rubidium lanthanum zirconium oxide (RbLaZr₂O₆) (Amm2); PBEsol; hole conductivity effective mass (directional harmonic mean) 1.394 m0
MgCdSeS (I2₁2₁2₁), (1+1) SL; revPBE; hole conductivity effective mass (directional harmonic mean) 0.487 m0
platinum arsenide (PtAs₂) (C2/c); PBEsol (remark: doubtful); hole conductivity effective mass (directional harmonic mean) 1.002 m0
Ge2SnSiO8 (P1), 2 + 2 superlattice; PBE; hole conductivity effective mass (directional harmonic mean) 3.734 m0
indium gallium aluminum oxide (InGaAl₂O₆) (Pm), (2+2) SL; optB86b-vdW (remark: doubtful); hole conductivity effective mass (directional harmonic mean) 1.358 m0
2H-WSe₂ (P6₃/mmc); optB88-vdW; hole conductivity effective mass (directional harmonic mean) 0.898 m0; vs measured: WSe2 (1H monolayer, P63/mmc): hole mass = 0.42 m_e (monolayer, doped, scanning SET compressibility)
anti-Ruddlesden–Popper Ca4As2O (I4/mmm); PBEsol; hole conductivity effective mass (directional harmonic mean) 0.429 m0
In2GaAlAs4 (Pmm2); LDA (remark: doubtful: the gap is so narrow that the bands may be inverted); hole conductivity effective mass (directional harmonic mean) 0.056 m0
Y2TaNbO8 (P-4m2), 1 + 1 superlattice; PBEsol; hole conductivity effective mass (directional harmonic mean) 2.831 m0
lanthanum lutetium aluminum oxide (LaLu₂AlO₆) (R3); PBEsol; hole conductivity effective mass (directional harmonic mean) 2.520 m0
Zn2SeS (P-4m2); PBE; hole conductivity effective mass (directional harmonic mean) 0.298 m0
GeSiO₄ (P2₁); PBEsol; hole conductivity effective mass (directional harmonic mean) 2.657 m0
sodium silver chloride (NaAgCl₂) (Pmmm), (3+3) SL; r²SCAN (remark: doubtful); hole conductivity effective mass (directional harmonic mean) 1.175 m0
CsSnClIBr (Pmmm), 1 + 1 superlattice; PBE; hole conductivity effective mass (directional harmonic mean) 0.359 m0
MgSc2O4 (I4/mmm); PBEsol; hole conductivity effective mass (directional harmonic mean) 1.055 m0
BaSrTi2O6 (P4/mmm), 1 + 1 superlattice; r²SCAN (remark: doubtful); hole conductivity effective mass (directional harmonic mean) 1.192 m0
gallium aluminum phosphide (GaAlP₂) (P4̄m2); PBEsol+SOC; hole conductivity effective mass (directional harmonic mean) 0.271 m0
Al₂AsBi (P4̄m2); r2SCAN+D3(BJ); hole conductivity effective mass (directional harmonic mean) 0.136 m0
MgLa2O4 (I4/mmm); r²SCAN; hole conductivity effective mass (directional harmonic mean) 2.066 m0
GaBP₂O₈ (P4̄), (1+1) SL; PBEsol (remark: doubtful); hole conductivity effective mass (directional harmonic mean) 5.545 m0
magnesium cadmium oxide (MgCdO₂) (P4̄m2); PBE; hole conductivity effective mass (directional harmonic mean) 0.653 m0
In₂Al₂SbAs₂P (Pmm2), (1+1) SL; PBE (remark: doubtful); hole conductivity effective mass (directional harmonic mean) 0.350 m0
BaSrTiSnO₆ (P4mm), (1+1) SL; LDA (remark: doubtful); hole conductivity effective mass (directional harmonic mean) 1.095 m0
In₂Al₂SbAsP₂ (Pmm2), (1+1) SL; TPSS (remark: doubtful); hole conductivity effective mass (directional harmonic mean) 0.375 m0
SnGe₃S₂Te₂ (Pm); LDA; hole conductivity effective mass (directional harmonic mean) 0.398 m0
SrSe2 (I4/mmm); PBEsol; hole conductivity effective mass (directional harmonic mean) 0.636 m0
WSeS (P3̄m1), (4+4) SL; PBE+D3(BJ); hole conductivity effective mass (directional harmonic mean) 0.717 m0
In3GaSe2S2 (P3m1); LDA; hole conductivity effective mass (directional harmonic mean) 0.182 m0
cubic BaTiO₃; PBEsol (remark: doubtful); hole conductivity effective mass (directional harmonic mean) 1.099 m0
rock salt SrS; LDA; hole conductivity effective mass (directional harmonic mean) 0.481 m0
GaAlAsP (Pmm2), (1+1) SL; PBE; hole conductivity effective mass (directional harmonic mean) 0.217 m0
Al3Ga3P2As2Sb2 (Pc), 2 + 2 superlattice; PBEsol; hole conductivity effective mass (directional harmonic mean) 0.169 m0